DFT results

According to PBE, Ge3 Mn4 Si1 (#146) ((112̄0) plane strained biaxially by -3%) (remark: doubtful: the run may have ended in a false, metastable or unconverged electronic or spin state) has a net magnetization of 0.5 μ_B/atom.
According to PBE, As5 Ga5 In1 P1 (#8) ((010) plane strained biaxially by +1.5%) has a largest P–ligand distance in the first coordination shell of 2.589 Å and an ε⊥ (normal to the (010) plane) of -0.735 %.
At the HSE06@PBE level, BiNbC2 (P63mc) (at 1 GPa) shows a theoretical energy gap of 0.7 eV.
According to PBE, Br2 Cl1 Cu1 Li2 (#156) (remark: doubtful) has a hole effective mass (harmonic mean over directions) of 2.152 m0.
At the PBE level, N1 V4 (#221) shows a unit-cell edge length a of 3.937 Å, a density of 5.925 g cm⁻³ and an average nearest-neighbor distance of 2.132 Å.
According to PBE, WMoS6 (P4mm) has a density of states within about 0.2 eV of the Fermi energy of 0.255 states/eV per atom.
At the r²SCAN level, rutile tin(IV) oxide (#136) (initial symmetry Pnnm) shows an elastic modulus C44 of 99.51 GPa and a total energy with respect to the rutile-type structure of 0.000 meV atom⁻¹. When it is measured, the C44 is 103 GPa (single crystal, ultrasonic pulse superposition).
At the PBEsol level, Hf2 O8 Ti1 Zr1 (#38) (remark: doubtful) shows an electron effective mass m* of 1.33 m0.
According to HSE06, a 2D form of Cd1 Cl4 Zn1 (biaxially strained in plane by +0.5%) has a valence band maximum below the vacuum level of 8.9 eV.
At the PBEsol level, N2 P1 Sb1 Sr6 (#123) (remark: doubtful: the gap is so narrow that the bands may be inverted) shows an electron effective mass m* of 0.21 m0.
According to PET-MAD-S 1.6 (machine-learned potential), Al3 C3 La1 (#194) has a lowest zone-centre optic mode frequency (negative when imaginary) of -94.58 1/cm.
At the PBEsol level, Bi2 Dy1 F1 O4 (#123) shows a net magnetization of 0.6 μ_B/atom.
According to r2SCAN+D3(BJ), O10 Ta3 V1 (#6) (in the Ta₃NbO₁₀ lattice) (remark: doubtful) has an electron effective mass m* of 2.82 m0.
According to PBE+U, Ca2 F6 Fe1 (#64) has a net magnetization of 0.0 μ_B/atom.
At the PBEsol+D3(BJ) level, In3AlB2N6 (Cm) shows a density of states within about 0.4 eV of the Fermi energy of 0.065 states/eV per atom.
At the PBE level, Mg3 S1 Se2 (#119) shows a theoretical Eg^dir of 2.811 eV.
At the GLLB-SC level, Cd1 F12 Pt2 Zn1 (#2) ((001) plane strained biaxially by -4.5%) (remark: doubtful) shows an electron effective mass m* of 2.89 m0.
At the PBE level, Al2 Co1 Ti1 (#160) shows a density of states within about 0.2 eV of the Fermi energy of 0.957 states/eV per atom and a ⟨vF⟩ of 2.213 10⁵ m/s.
At the PBEsol+D3(BJ) level, Al6 As1 P4 Sb1 (#8) (remark: doubtful) shows an electron effective mass m* of 0.31 m0.
At the PBE level, K3 O1 S2 (#143) ((0001) plane strained biaxially by -0.8%) (remark: doubtful) shows a hole effective mass (harmonic mean over directions) of 3.709 m0.
According to rev-vdW-DF2, Cd1 O2 Pb1 (#99) (remark: doubtful) has a hole effective mass (harmonic mean over directions) of 0.689 m0.
According to PBE, In4 N3 Sb1 (#156) has an atomic volume of 20 A^3/atom.
According to PBEsol, As1 S3 Tl3 (#160) ((112̄0) in-plane biaxial strain of +2%, no out-of-plane cell relaxation) (remark: doubtful) has an average ε∞ of 10.42 and a mean long-wavelength refractive index of 3.228.
At the PET-OMat-S (machine-learned potential) level, Mn1 Ni1 Pd1 Pt1 (#47) (remark: without LO-TO splitting) shows an ω_max(Γ) of 233 1/cm.
At the PBE level, Bi1 Ni3 Sn1 (#187) shows a density of states within about 0.2 eV of the Fermi energy of 0.614 states/eV per atom.
According to PBE, Co2 Ge1 Si1 Ti2 (#187) (in the Co₂Ni₂SiGe lattice) has a density of states within about 0.2 eV of the Fermi energy of 0.895 states/eV per atom, a spin polarization near EF of -4.04 % and a maximum local spin moment of 0.783 μB.
At the PBEsol level, platinum monobismuthide (#194) (in the PtSb lattice) shows a lowest zone-centre optic mode frequency (negative when imaginary) of 90.53 1/cm.
At the r2SCAN+SOC level, lead(II) titanate (#221) (in the PbHfO₃ lattice) (remark: doubtful) shows an electron effective mass m* of 0.83 m0.
According to PBE+D3(BJ), Re1 Se4 W1 (#187) has a net magnetization of 0.1 μ_B/atom.
At the r2SCAN+rVV10 level, Ge2 Si3 Sn5 (#160) shows a density of states within about 0.2 eV of the Fermi energy of 0.089 states/eV per atom.
At the PBEsol level, Co1 Ni4 Pt3 Si8 (#8) (-1% [001] uniaxial strain) shows a density of states within about 0.4 eV of the Fermi energy of 0.277 states/eV per atom, an elastic strain energy of 0.774 meV atom⁻¹ and a longitudinal stress in uniaxial tension (+) or compression (−) of -1.864 GPa.
According to revPBE, SrCaRh3O8 (R3m) (remark: doubtful: it includes the strain energy of another functional's geometry) has a formation enthalpy of -1.5 eV atom⁻¹.